Calculated properties

At the rSCAN level, hcp Cu [P6<sub>3</sub>/mmc] shows a DOS within ~0.4 eV of E<sub>F</sub> of 0.299 states/eV per atom.
According to MS2, Au2Bi [Fd-3m] (remark: doubtful) has a DOS within ~0.4 eV of E<sub>F</sub> of 0.224 states/eV per atom.
According to AM05, a N<sub>O</sub> center (site 3 of 5) in Nb<sub>3</sub>HfO<sub>8</sub> [Immm] (sublattice concentration 1/16) has a DOS within ~0.4 eV of E<sub>F</sub> of 0.229 states/eV per atom.
At the DFT (PBE) level, CoNi<sub>2</sub>Si<sub>6</sub> [P-3m1] shows a DOS within ~0.4 eV of E<sub>F</sub> of 0.212 states/eV per atom.
At the DFT (PBEsol) level, BaSrNb<sub>6</sub>O<sub>12</sub> [R3m] shows a DOS within ~0.4 eV of E<sub>F</sub> of 0.401 states/eV per atom and an energy of mixing ΔE<sub>mix</sub> (reference states: SrNb<sub>3</sub>O<sub>6</sub> and BaNb<sub>3</sub>O<sub>6</sub>, both in space group R3m) of -4.845 meV per atom.
According to DFT-LDA, a Bi<sub>Te</sub> center (site 2 of 3) in TiPtSTe<sub>3</sub> [Pm] (sublattice concentration 1/12) has a DOS within ~0.4 eV of E<sub>F</sub> of 0.304 states/eV per atom.
According to DFT (PBEsol), a Va<sub>Cu</sub><sup>×</sup> center (next to 12 Cu) in Cu<sub>3</sub>Ge [P-6m2] (periodic cell with 36 atoms) (remark: doubtful) has a DOS within ~0.4 eV of E<sub>F</sub> of 0.280 states/eV per atom.
At the PBE+D3(BJ) level, TaWS<sub>2</sub>Se<sub>2</sub> [P-6m2] (remark: doubtful) shows a DOS within ~0.4 eV of E<sub>F</sub> of 0.384 states/eV per atom.
According to DFT (PBE), D024 TiNi<sub>3</sub> has a DOS within ~0.4 eV of E<sub>F</sub> of 0.330 states/eV per atom.
At the DFT-LDA level, ThAl3 [P63/mmc] shows a DOS within ~0.4 eV of E<sub>F</sub> of 0.495 states/eV per atom.
At the DFT-LDA level, a S<sub>Br</sub> center in MnNbBr<sub>6</sub> [P-31m] (16.7% S-doped) shows a DOS within ~0.4 eV of E<sub>F</sub> of 0.294 states/eV per atom, a degree of spin polarisation around E<sub>F</sub> of 25.94 %, a net spin magnetic moment per cell of 4.69 Bohr magnetons and a maximum local spin moment of 3.907 Bohr magnetons.
According to DFT (PBEsol), a Va<sub>Si</sub><sup>×</sup> center in MoNiSi [F-43m] (periodic cell with 24 atoms) has a DOS within ~0.4 eV of E<sub>F</sub> of 1.204 states/eV per atom, a degree of spin polarisation around E<sub>F</sub> of 6.82 % and a maximum local spin moment of 0.170 Bohr magnetons.
At the DFT-LDA level, an Ag<sub>Fe</sub> center in FeSb<sub>3</sub> skutterudite (sublattice concentration 1/8) (remark: doubtful) shows a DOS within ~0.4 eV of E<sub>F</sub> of 0.630 states/eV per atom, a degree of spin polarisation around E<sub>F</sub> of -36.84 % and a net spin magnetic moment per cell of 3.862 Bohr magnetons.
At the DFT (PBE) level, Ca<sub>2</sub>Pd<sub>3</sub>Ge [R-3m] shows a DOS within ~0.4 eV of E<sub>F</sub> of 0.361 states/eV per atom.
At the optB88-vdW level, a Va<sub>Pt</sub><sup>×</sup> center in orthorhombic PtSi (periodic cell with 32 atoms) shows a DOS within ~0.4 eV of E<sub>F</sub> of 0.244 states/eV per atom.
According to DFT (PBE), SnGe<sub>4</sub>C [P3m1] has a DOS within ~0.4 eV of E<sub>F</sub> of 0.184 states/eV per atom.
According to WC, a Ga<sub>Ge</sub> center (next to 3 Ge and 1 Sn) in SnGe<sub>3</sub> [P6<sub>3</sub>mc] (16.7% Ga-doped) has a DOS within ~0.4 eV of E<sub>F</sub> of 0.285 states/eV per atom.
At the DFT-LDA level, Si<sub>7</sub>C [P-43m] shows a DOS within ~0.4 eV of E<sub>F</sub> of 0.082 states/eV per atom and a ΔH<sub>mix</sub> from the Fd-3m end members C and Si of 178.3 meV per atom.
At the DFT-LDA level, an Al<sub>Si</sub> center in SnSiGe<sub>2</sub> [R3m] (sublattice concentration 1/7) shows a DOS within ~0.4 eV of E<sub>F</sub> of 0.120 states/eV per atom.
Experimentally, MnTe2 (Pa-3) has an ordered moment of 4.28 μB (for Mn, at 4 K). According to DFT (PBE), MnTe<sub>2</sub> [Pa-3] has a DOS within ~0.4 eV of E<sub>F</sub> of 0.764 states/eV per atom, a degree of spin polarisation around E<sub>F</sub> of -72.92 % and a maximum local spin moment of 1.204 Bohr magnetons.
According to DFT (PBEsol), N substituting for C in NbSiC2 [P-4m2] (1 in 16) has a DOS within ~0.4 eV of E<sub>F</sub> of 0.501 states/eV per atom.
According to r2SCAN meta-GGA, ZrAg<sub>5</sub>Sn<sub>2</sub> [Pmm2] has a DOS within ~0.4 eV of E<sub>F</sub> of 0.389 states/eV per atom.
According to r2SCAN meta-GGA, an Au<sub>Ni</sub> center in NiSi [Pmmn] (sublattice concentration 1/16) has a DOS within ~0.4 eV of E<sub>F</sub> of 0.318 states/eV per atom.
According to RPBE, WN [P6<sub>3</sub>/mmc] has a DOS within ~0.4 eV of E<sub>F</sub> of 0.339 states/eV per atom.
At the PW91 level, a neutral Ti vacancy (site 1 of 7) in HfTi7Si8 [Pm] (32-atom cell) shows a DOS within ~0.4 eV of E<sub>F</sub> of 0.487 states/eV per atom.
According to r2SCAN meta-GGA, a Pb<sub>Hf</sub> center (site 1 of 2) in Hf<sub>3</sub>ZrN<sub>4</sub> [Imm2] (16.7% Pb-doped) has a DOS within ~0.4 eV of E<sub>F</sub> of 0.271 states/eV per atom.
According to DFT (PBE), Pt<sub>2</sub>GeSi [Pmn2<sub>1</sub>] has a DOS within ~0.4 eV of E<sub>F</sub> of 0.250 states/eV per atom.
According to LDA (VWN), an Al<sub>Pd</sub> center in face-centered cubic Pd (sublattice concentration 1/27) has a DOS within ~0.4 eV of E<sub>F</sub> of 1.520 states/eV per atom.
At the r2SCAN+D3(BJ) level, LaOs4As12 [Im-3] shows a DOS within ~0.4 eV of E<sub>F</sub> of 0.295 states/eV per atom.
According to DFT (PBE), O substituting for N in TaWCN [Pmm2] (under -2% of biaxial strain in the (001) plane (on the ordered crystal's own axes), 25% O) has a DOS within ~0.4 eV of E<sub>F</sub> of 0.124 states/eV per atom.
At the DFT (PBE) level, Si substituting for N (site 2 of 3) in B4N3P [Cm] (1 in 15) shows a DOS within ~0.4 eV of E<sub>F</sub> of 0.079 states/eV per atom.
According to DFT (PBE), a Si<sub>Ti</sub><sup>×</sup> center in TiHf<sub>2</sub>Si<sub>6</sub> [C222] (periodic cell with 36 atoms) has a DOS within ~0.4 eV of E<sub>F</sub> of 0.351 states/eV per atom.